Mg₂FeVO₆ [P4/mmm, No. 123]
functional: DFT-PBE
net moment: 0.2 μB/atom

Pb₄MnS₂Te₃ [C2/m, No. 12], biaxial ε∥ = +3%, (001) plane
functional: DFT-PBEsol
net moment: 0.5 μB/atom

B1 CrN
functional: BLYP
remark: not the ground state
net moment: 1.3 μB/atom

FePb₃S₄ [Cmmm, No. 65]
functional: DFT-PBE
net moment: 0.5 μB/atom

L10 NiFe [P4/mmm, No. 123], relaxed from Cmmm
functional: DFT-PBE
net moment: 1.6 μB/atom
experiment: Fe0.5Ni0.5 (alloy, Fm-3m): saturation moment per atom = 1.69 μB (experimental value quoted from Swartzendruber et al.)

LaNd₃Zr₄O₁₄ [R3̄m, No. 166], biaxial ε∥ = -1.5%, (112̄0) plane
functional: DFT-PBEsol
net moment: 0.4 μB/atom

Hf₂Cr₃CN₄ [R3̄m, No. 166]
functional: DFT-PBEsol
net moment: 0.7 μB/atom

Ba₄NbV₆O₁₆ [I4̄3m, No. 217]
functional: PBE+U
net moment: 0.4 μB/atom